DFT results

formula; space group; case; method; V/N [Å3/atom]; experimental value
Ta3NbW2Mo2; No. 107; -; r²SCAN; 17; -
I3F; Cmc21; -; SCAN+rVV10; 35; -
Ga3NSbAs; No. 9; -; PBEsol; 20; -
TiV2O4; No. 74; -; r²SCAN; 11; -
HfSnS2Se2; Imm2; -; PET-OMAD-S (machine-learned potential); 24; -
Ru7Cu; No. 35; -; r²SCAN; 13; -
AuPd2; Fm-3m; -; PBEsol; 19; -
Mg3ZnCd; No. 44; pressure: 2 GPa; r²SCAN; 20; -
zeta′-Au5Sn; -; -; r²SCAN; 18; volume 17.88 Å³/atom (diffraction)
LaCuO2; No. 194; -; HSE06; 18; LaCuO2 (R-3m): volume 18.10 Å³/atom (diffraction)
Al5P4As; Imm2; at 2 GPa; PBEsol; 20; -
WPt4; I4/m; -; PBEsol; 15; -
TiTa2Nb3; No. 123; uniaxial strain ε = +1.5% along [110]; r²SCAN; 18; -
B2 WMo; -; -; PET-OMAD-S (machine-learned potential); 16; -
Li5AgCu4; No. 65; uniaxial strain ε = -2.25% along [100]; PBEsol; 13; -
CaMgSb; No. 139; -; PBEsol; 26; -